With r²SCAN+rVV10, we obtain for neutral V_H in antiperovskite Na3TeH (periodic cell with 40 atoms) a total spin moment per cell of 1 μ_B and a largest local magnetic moment (spin contribution) of 0.017 μ_B.
With r2SCAN, we obtain for a (11-20)-oriented surface of cesium zinc arsenide (Cs4ZnAs2) in R-3m (d_slab = 9.2 Å) an E_vac − E_VBM of 2.45 eV.
With N12, we obtain for a (001)-oriented surface of strontium lanthanum tin oxide (SrLa2SnO6) in P21/c (d_slab = 6.0 Å) a computed minimum direct band gap of 2.451 eV.
With HSE06, we obtain for Mg_Ag in intermetallic Au6AgSn5 in Pm (1 out of 4) a substitution energy E_sub of -1.18 eV.
Calculations on lithium calcium silver arsenide (Li2CaAg2As2) in R-3m with PBEsol yield a formation enthalpy of -0.63 eV atom⁻¹.
With PBEsol, we obtain for the (100) surface of NbW4Mo in C2/m (7.8 Å film) a computed E_gap of 0.00 eV.
Calculations on a two-dimensional (2D) nanosheet of thallium hafnium selenide (Tl2HfSe3) in P21/m (2-layer-thick film) with optB88-vdW yield an electron affinity (EA) of 3.40 eV.
Calculations on In_Al in Ga4AlAsSb4 in R3m (1 out of 4) with HSE06 yield an electronic density of states near the Fermi level (within about 0.4 eV) of 0.036 states/eV per atom.
Calculations on the (110) surface of V2MoAu in P4/mmm (11.0 Å film) with r2SCAN yield a computed E_gap of 0.00 eV.
With r²SCAN+rVV10, we obtain for intermetallic VNi3 in P63/mmc an electronic density of states near the Fermi level (within about 0.2 eV) of 0.807 states/eV per atom.
Calculations on yttrium lutetium aluminum nitride (YLu5Al2N2) in I4/mmm with PBEsol yield a formation enthalpy of -0.99 eV atom⁻¹.
Calculations on intermetallic V4WRu(100) in Cmmm (d_slab = 6.3 Å) with r2SCAN yield an avg. NN distance r_NN of 2.556 Å, a height difference between the highest and lowest nuclei in the film of 4.229 Å and a minimum interatomic distance of 2.516 Å.
Calculations on intermetallic Cr2Pd6Ni in Fmmm with PET-OMat-S (machine-learned potential) (remark: not the ground state) yield a Hill-averaged shear modulus G_H of 63.45 GPa, a modulus of elasticity (Hill average) of 164.8 GPa, a Hill-averaged Poisson ratio of 0.298, an aggregate compressional wave velocity V_P of 4.629 km s⁻¹, a v_t (polycrystal) of 2.482 km s⁻¹ and a Debye temperature from elastic constants of 339.6 K.
With HISS+SOC, we obtain for Al5Ga3Sb4As4 in Cm a cell volume per atom of 26.2 Å³ per atom.
Calculations on Pb_Ga (14-fold site) in intermetallic YRuGa3 in Pm-3m (1 out of 18) with PBEsol yield a substitution energy E_sub of 0.07 eV.
Calculations on Ge substituting for In (site 1 of 3) in In2S3 in I41/amd (1 in 16) with HSE06 yield a computed largest gap near E_F of 1.125 eV and a computed occupied-unoccupied gap of 0.000 eV. As measured, undoped In2S3 (I41/amd) has a band gap of 2.1 eV.
Calculations on neutral V_Pt (4-fold site) in calcium platinum silver germanide (Ca2Pt3AgGe4) in P-4m2 (30-atom supercell, elemental reference states) with PBEsol yield a formation energy of 1.83 eV.
Calculations on intermetallic Ba2Zn in I4/mcm with SevenNet-l3i5 (machine-learned potential) yield a lowest q = 0 optical phonon frequency ν_opt (minus sign if imaginary) of 29.12 cm⁻¹.
Calculations on W_Sc (next to 7 Cu, 6 Sc and 1 Zn) in intermetallic Sc6Cu5Zn in Cmmm (1 out of 18) with r²SCAN+SOC yield an electronic density of states near the Fermi level (within about 0.4 eV) of 0.751 states/eV per atom.
With mBEEF, we obtain for neutral Ti_W in titanium tungsten boride (TiWB2) in Amm2 (periodic cell with 28 atoms) an electronic density of states near the Fermi level (within about 0.4 eV) of 0.228 states/eV per atom.
Calculations on Se_P (next to 2 Ga and 2 In) in In3Ga2P2As3 in Cm (1 out of 6) with r2SCAN yield a computed largest gap near E_F of 0.515 eV and a computed occupied-unoccupied gap of 0.000 eV.
Calculations on the (001) surface of PdAu2Cu2Zn2 in C2/m (18.8 Å film) with PBEsol yield a work function φ of 4.69 eV.
With r2SCAN, we obtain for Cd_Cu in copper zinc bromide (Cu2ZnBr4) in P-42m (1 out of 8) a total spin moment per cell of 0.932 μ_B and a largest local magnetic moment (spin contribution) of 0.282 μ_B.
Calculations on a (100)-oriented surface of thallium titanium oxide (Tl2TiO3) in Pnma (d_slab = 12.6 Å) with PBEsol (remark: doubtful: the cells may differ in a second way, such as a distortion that only some of them made, so their differences needn't come from the stated change) yield a computed minimum direct band gap of 2.299 eV.
With PBEsol, we obtain for neutral V_As (next to 3 Sc and 3 Y) in yttrium scandium arsenide (Y5Sc3As8) in R-3m (periodic cell with 32 atoms) (remark: doubtful) a total spin moment per cell of 0.317 μ_B and a largest local magnetic moment (spin contribution) of 0.011 μ_B.
Calculations on intermetallic TaCo3(100) in I4/mmm (d_slab = 3.6 Å) with PBEsol yield a surface formation energy of 3.11 J/m2.
With r²SCANh, we obtain for Sb_Mg in orthorhombic MgSiN2 in Pna21 (x_Sb = 25%) (remark: doubtful: the cells may differ in a second way, such as a distortion that only some of them made, so their differences needn't come from the stated change) a computed largest gap near E_F of 1.024 eV and a computed occupied-unoccupied gap of 1.024 eV. In experiments on undoped MgSiN2 (wurtzite-type superstructure, orthorhombic, Pna21), the band gap is 5.6 eV (powder, X-ray absorption and emission spectroscopy).
Calculations on tetragonal CePdAl3 with PBEsol yield an a-axis lattice constant of 4.250 Å and a lattice parameter c of 10.62 Å. Measurements on it find a = 4.344, c = 10.591 Å (powder X-ray diffraction).
Calculations on MgTiTa2O8 in C2 with HSE06 yield a computed largest gap near E_F of 4.580 eV and a computed occupied-unoccupied gap of 4.580 eV.
Calculations on La3Pd2Si2N3 in I4/mmm with r2SCAN yield an a-axis lattice constant of 3.911 Å, a lattice parameter c of 22.45 Å, a density of 7.040 g/cm³, an avg. NN distance r_NN of 2.187 Å and a minimum interatomic distance of 1.735 Å.
Calculations on neutral V_S (site 3 of 3) in W3MoS3Te5 in P1 (24-atom supercell, elemental reference states) with vdW-DF-cx (remark: doubtful: it includes the strain energy of another functional's geometry) yield a formation energy of 4.50 eV.
With HISS+SOC, we obtain for Ca5H5BrCl9 in P1 (middle pair) a computed largest gap near E_F of 7.633 eV and a computed occupied-unoccupied gap of 7.633 eV.